First-principles data

| Formula | Symmetry | System | expt. | Functional | Result |
|---|---|---|---|---|---|
| Tl2Ca2SnS4 | P-3m1 | - | - | r²SCAN+rVV10 | volume 25.9 A^3/atom |
| FeNbSe2 | P3m1 | - | - | r²SCAN+rVV10 | volume 20.4 A^3/atom |
| LiCo3S4 | I-42m | double counting: fixed, kelvin: 600 | - | PBEsol+DMFT at 600 K with a fixed double counting, paramagnetic | PM-state E_gap (DMFT) 0.0 eV; m*/m_DFT from DMFT 2.4; DMFT Sommerfeld coefficient per mole of formula units 59.5 mJ/(mol K²); largest long-lived local moment along one axis in paramagnetic DMFT 1.1 μB; largest unscreened (instantaneous) local moment along one axis within DMFT 1.82 μB |
| boron oxyfluoride | Pmn2_1 | - | - | HSE06 hybrid DFT | calculated VBM–CBM gap 11.17 eV |
| gold(III) phosphate | C2/c | - | - | r2SCAN meta-GGA | calculated density 5.70 g/cm3; energy relative to competing phases -123 meV per atom; energy of cohesion 4.46 eV per atom |
| ScFeB4 | Cmmm | treated as non-magnetic | - | DFT (PBE) | calculated density 4.62 g/cm3; energy of cohesion 6.34 eV per atom; density of states at the Fermi level 0.30 per eV per atom |
| Zr2TiP2Br2 | R-3m | - | - | r²SCAN+rVV10 | volume 20.5 A^3/atom |
| KZr3Te6 | R-3 | - | - | r2SCAN meta-GGA | volume 37.7 A^3/atom |
| LuCu2ScS4 | P3m1 | - | - | HSEsol | calculated VBM–CBM gap 1.99 eV |
| Ni4CuZnSi2 | P4/mmm | - | - | r2SCAN meta-GGA | formation energy -0.35 eV per atom |
| MgMn3O4 | P-4m2 | - | - | DFT (PBE) | maximum atomic magnetic moment μ_max 3.67 μB; magnetization 0.00 T; ferromagnetic stabilization energy relative to the lowest competing magnetic order -361 meV per magnetic atom |
| strontium zinc oxide | Pnma | - | SrZnO2 (Pnma): band gap 3.95 eV (nanostructure, optical absorption edge) | r2SCAN meta-GGA | calculated direct gap Eg^dir 2.78 eV |